First-principles data

At the HISS level, CrMo4 (R-3m) shows an average volume per atom of 14.6 Å3/atom. At the EAM (force field) level, CoPd$_3$Ni$_4$ (P4/mmm) shows an average volume per atom of 12.6 Å3/atom. At the r²SCAN+D3(BJ)-ATM level, CsRbLi$_2$Zn$_2$O$_4$ (C222) (uniaxial [001] strain of +2%) shows an average volume per atom of 14.6 Å3/atom. At the N12 level, barium disulfide (Immm) shows an average volume per atom of 29.6 Å3/atom. As measured, BaS2 (C2/c) has a volume of 29.04 Å³/atom (diffraction). According to hybrid DFT (HSE06), LaAgAuSi$_2$ (F222) has an average volume per atom of 19.5 Å3/atom. According to hybrid DFT (HSE06), Na$_4$BaAs$_2$ (R$\bar{3}$m) has an average volume per atom of 27.0 Å3/atom. At the PET-OMat-S (machine-learned potential) level, InZr$_2$N$_3$ (C2/m) shows an average volume per atom of 12.5 Å3/atom. At the PBEsol+D3(BJ) level, Mg$_2$In$_2$O$_5$ (R3m) shows an average volume per atom of 13.0 Å3/atom.